Ag6EuIn6 [Immm, #71]; PBE+U; net moment 0.55 μB/atom
WMoRu6 [P-6m2]; PBE; density of states within about 0.2 eV of the Fermi level 1.045 states/eV per atom; shear modulus (Hill average) 169.4 GPa; Young's modulus (Hill average) 428.8 GPa; elastic constant C11 516.0 GPa; elastic constant C12 198.9 GPa; elastic constant C13 181.6 GPa
rutile NbO2 [P42/mnm, #136]; r2SCAN; volume 11.8 Å³/atom; vs experiment: NbO2 (I41/a): volume = 11.72 Å³/atom (diffraction)
AuLiO6Ta2 [R3, #146]; r2SCAN (remark: doubtful); hole mass (harmonic mean over directions) 1.496 m_e
O8Sn5Zn3 [P4mm, #99]; PBE+D3 (remark: doubtful: it includes the strain energy of another functional's geometry); energy of formation -1.24 eV/atom
AlGa5Sb6 [P3m1, #156], (11-20) in-plane biaxial strain of -0.75%; r2SCAN; computed band gap 0.50 eV
ordered Mg0.5Zn0.5Br2 [Cmmm, #65]; PBE+D3; energy of formation -1.25 eV/atom
AlB2-type TaB2 [P6/mmm]; PBE; density of states within about 0.2 eV of the Fermi level 0.340 states/eV per atom; mean Fermi velocity 8.582 10⁵ m/s
ordered Hf0.25Zr0.75N [P4/mmm, #123]; LDA; density of states at the Fermi level 0.313 states/eV per atom
Al2NP [P-6m2, #187]; PBE+D3(BJ) (remark: without LO-TO splitting); top optical phonon 715 cm-1
PbCd2S3 [Imm2]; PBE; volume 29.6 Å³/atom
CdZn2O3 [C2]; PBEsol; density 6.127 g/cm³; mean distance to the nearest neighbour 2.007 Å; lattice constant a 10.46 Å; lattice constant b 4.729 Å; lattice constant c 6.694 Å; β of the conventional cell 107.6 °
Mg3Cd2Zn3S8 [Cmm2]; GLLB-SC; hole mass (harmonic mean over directions) 0.604 m_e
Ag3AsS3 [C2/c], -3% uniaxial strain along [001]; SevenNet-0 (machine-learned potential); volume 22.5 Å³/atom; vs experiment: unstrained Ag3AsS3 (C2/c): volume = 21.45 Å³/atom (diffraction)
fcc Na; PBEsol; density of states within about 0.2 eV of the Fermi level 0.461 states/eV per atom; mean Fermi velocity 10.61 10⁵ m/s; Drude plasma energy (mean over directions) 6.031 eV; resistivity times mean free path, ρλ (mean over directions) 13.97 10⁻¹⁶ Ω m²; energy relative to the bcc structure 2.02 meV/atom; vs experiment: Na (bcc, Im-3m): plasma energy = 5.71 eV (optical)
antifluorite Mg2Pb, (001) in-plane biaxial strain of -1.5%; EAM (force field); lowest optical phonon at the zone centre (negative if imaginary) 149.5 cm⁻¹
GeSi5N8 [Pm], -0.75% biaxial strain in the (001) plane; PBE; lattice constant a 7.657 Å; lattice constant b 2.933 Å; lattice constant c 7.759 Å; density 3.558 g/cm³; mean distance to the nearest neighbour 1.745 Å; shortest distance from Si to its first shell of neighbours 1.724 Å
Cd6S2Se3Te [C2, #5]; PBEsol; energy of formation -0.54 eV/atom
cubic perovskite O3SrTi; r2SCAN+rVV10; volume 11.9 Å³/atom; vs experiment: volume = 11.85 Å³/atom (diffraction)
1T-PdTe2, in the NiTe2 lattice; LAK; density of states within about 0.2 eV of the Fermi level 0.456 states/eV per atom
GaNi3 [Pm-3m, #221]; r2SCAN; net moment 0.24 μB/atom; vs experiment: GaNi3 (Pm-3m): saturation moment per atom = 0.029 μB (doped with 0.1 at.% Fe; printed per Fe atom, magnetization)
In [I4/mmm]; PBEsol; volume 25.6 Å³/atom; vs experiment: volume = 26.02 Å³/atom (diffraction)
NbSeTe [P-6m2, #187]; r2SCAN (remark: doubtful: it includes the strain energy of another functional's geometry); energy of formation -0.73 eV/atom
Al4As2PSb [Pmm2, #25]; PBE+D4; hole mass (harmonic mean over directions) 0.348 m_e